In experiments on unstrained BiLaBa2O6 (C2/m), the band gap is 1.6 eV (optical absorption). We ran r²SCAN on BiLaBa₂O₆ (No. 12) (-1.5% [010] uniaxial strain) and found that its calculated energy band gap is 2.63 eV. We ran PBEsol on NbNiCo4 (F-43m) and found that its magnetization M is 0.66 μB per atom. We ran r2SCAN+D3(BJ) on inverse perovskite InSc₃N (-3% strain along [111], no Poisson relaxation) and found that its mean density of states in a window of roughly ±0.2 eV centred on EF is 0.446 states/eV per atom, its strain energy Es is 12.50 meV/atom and its tension-positive uniaxial stress is -7.892 GPa. We ran r²SCAN on Ga₅Co₂La (No. 71) and found that its E_form is -0.42 eV/atom. We ran LDA on Zn₂HgBeS₄ (No. 160) and found that its cell volume per atom is 18.8 Å³/atom. When ordered MgSe₀.₅Te₀.₅ (No. 122) (under biaxial strain of -1.2% in the (001) plane) is calculated with r²SCAN, the calculated energy band gap is 3.09 eV. We ran PBEsol+D4+SOC on ordered GaP₀.₂₅As₀.₂₅Sb₀.₅ (No. 25) and found that its GH is 37.21 GPa, its Young's modulus (Voigt–Reuss–Hill average) is 93.82 GPa, its Poisson's ratio (Voigt–Reuss–Hill average) is 0.261, its empirical Vickers hardness estimate is 5.619 GPa, its aggregate compressional wave velocity VP is 4.617 km/s and its transverse elastic wave velocity in the polycrystal is 2.627 km/s. Experiment gives unstrained MoTe2 (P63/mmc) a highest zone-centre phonon of 290 cm⁻¹ (micro-Raman). We ran rVV10 on 2H-MoTe₂ (No. 194) (+3% shear, axes [1-100] and [0001]) (remark: without LO-TO splitting) and found that its maximum zone-center phonon frequency (no LO-TO splitting) is 271 1/cm. When AgAuCaBa (No. 38) is calculated with r²SCAN, the calculated energy band gap is 0.00 eV. We ran PBEsol on VPd2Au (P4/mmm) and found that its mean density of states in a window of roughly ±0.2 eV centred on EF is 0.918 states/eV per atom, its average band velocity magnitude at EF is 3.794 10⁵ m/s, its GH is 66.50 GPa, its Young's modulus (Voigt–Reuss–Hill average) is 179.6 GPa, its c11 is 327.7 GPa and its c12 is 119.4 GPa. When Zn₂RbBO₃Cl₂ (No. 155) is calculated with r²SCAN, the E_form is -2.04 eV/atom. When Al₃ZnSc₂ (No. 166) (under biaxial strain of +1.5% in the (0001) plane) is calculated with AM05, the cell volume per atom is 17.8 Å³/atom.